- orthorhombic Hg₂ZnRb₃Cs₃Te₃ [Imm2]: r2SCAN+D3(BJ)-ATM calculated band gap 2.15 eV
- monoclinic Ti₂In₂O₇ [C2/m], (001) in-plane biaxial strain of -1%: HSE06 lattice constant a 6.402 Å, lattice constant b 8.982 Å, lattice constant c 5.251 Å, density 4.889 g/cm³, mean distance to the nearest neighbour 1.873 Å, shortest distance from O to its first shell of neighbours 1.784 Å
- Zr2S3Se [C2/m]: rVV10 bulk modulus 36 GPa
- monoclinic MgSbTe₂Br [C2/m]: r2SCAN energy of formation -0.76 eV/atom
- CaAl2Te2Se2 [Pnc2], on the lattice of SrAl2Te2Se2: r2SCAN mean distance to the nearest neighbour 2.588 Å, mean distance from the Ca site to its 8 nearest neighbours 3.422 Å
- monoclinic Y₅Si₂O₁₂ [C2/m]: HSE06 energy of formation -3.30 eV/atom
- wurtzite gallium antimonide: HSE06 calculated band gap 0.71 eV; vs observed: GaSb (P63mc): band gap 0.84 eV (nanostructure, monochromated valence EELS onset)
- BeZn4SeTe4 [Imm2], +1.5% biaxial strain in the (100) plane, other dimensions held: HSE06 calculated band gap 2.22 eV